At the rVV10 level, the tin titanium selenide Sn<sub>2</sub>TiSe<sub>6</sub> (C2/m) shows a heat of formation of -0.51 eV per atom.
At the DFT (r2SCAN) level, the zinc germanide Zn<sub>3</sub>Ge<sub>5</sub> (R-3m) shows a heat of formation of 0.33 eV per atom.
According to DFT (r2SCAN), intermetallic MgYAl (P6<sub>3</sub>/mmc) has a heat of formation of -0.34 eV per atom.
At the RPA@r²SCAN level, intermetallic WCu<sub>2</sub> (I4/mmm) shows a heat of formation of 0.29 eV per atom.
At the DFT (r2SCAN) level, Ba2Au3Ge (Pmm2) shows a heat of formation of -0.74 eV per atom.
According to PET-MAD-S 1.6 (machine-learned potential), Rh2CuSi (Fm-3m) has a heat of formation of -0.58 eV per atom.
At the RPA@r²SCAN level, the tantalum telluride Ta<sub>2</sub>Te (P4/nmm) shows a heat of formation of -0.25 eV per atom.
At the SCAN level, the niobium zirconium carbide NbZr<sub>3</sub>C<sub>4</sub> (Pmmm) (remark: doubtful: it includes the strain energy of another functional's geometry) shows a heat of formation of -0.97 eV per atom.
According to rSCAN, PbSbO2Cl (Cmcm) (remark: doubtful: it includes the strain energy of another functional's geometry) has a heat of formation of -1.50 eV per atom.
According to MACE-MPA-0 (machine-learned potential), intermetallic LuTi<sub>2</sub>Mn<sub>3</sub> (P4/mmm) has a heat of formation of -0.07 eV per atom.
At the PET-MAD-S 1.6 (machine-learned potential) level, intermetallic BaMg<sub>2</sub>AuZn (I4mm) shows a heat of formation of -0.43 eV per atom.
According to DFT (PBEsol), Ba4PTe2I (I4/mmm) has a heat of formation of -1.62 eV per atom.
At the DFT (r2SCAN) level, the aluminum indium arsenide Al<sub>5</sub>InAs<sub>6</sub> (P-31m) shows a heat of formation of -0.24 eV per atom.
At the rSCAN level, CsRbPbZn<sub>2</sub>S<sub>4</sub> (Cm) (remark: doubtful: it includes the strain energy of another functional's geometry) shows a heat of formation of -1.04 eV per atom.
When RuO2 (P42/mnm) is measured, the formation enthalpy is -313.5 kJ/mol (298.15 K, solid-electrolyte emf with measured heat capacities). At the DFT (r2SCAN) level, RuO2 (P42/mnm) shows a heat of formation of -1.18 eV per atom.
According to DFT (PBEsol), ordered BaMg<sub>0.5</sub>Cd<sub>0.5</sub>Zn<sub>2</sub>Au<sub>2</sub> (C2/m) has a heat of formation of -0.45 eV per atom.
At the PET-MAD-S 1.6 (machine-learned potential) level, ordered Ti<sub>0.25</sub>Hf<sub>0.25</sub>Zr<sub>0.5</sub> (Cmmm) shows a heat of formation of 0.09 eV per atom.
According to DFT (r2SCAN), intermetallic TiWCr<sub>2</sub> (Fm-3m) has a heat of formation of 0.13 eV per atom.
According to SevenNet-0+D3(BJ) (machine-learned potential), Ca<sub>3</sub>AlO<sub>4</sub>F (I4/mcm) has a heat of formation of -3.26 eV per atom.
According to DFT (r2SCAN), intermetallic Cu<sub>7</sub>Ga (Fm-3m) has a heat of formation of -0.05 eV per atom.
According to AM05, the yttrium palladium arsenide YPd<sub>2</sub>As<sub>2</sub> (P-3m1) has a heat of formation of -0.81 eV per atom.
According to TM, intermetallic TaPt (Pmma) has a heat of formation of -0.60 eV per atom.
At the BEEF-vdW level, the scandium titanium niobium germanide Sc<sub>2</sub>TiNbGe<sub>2</sub> (P-4m2) (remark: doubtful: it includes the strain energy of another functional's geometry) shows a heat of formation of -0.66 eV per atom.
According to hybrid DFT (HSE06), In<sub>5</sub>N<sub>2</sub>P<sub>2</sub>Sb (R3m) has a heat of formation of 0.12 eV per atom.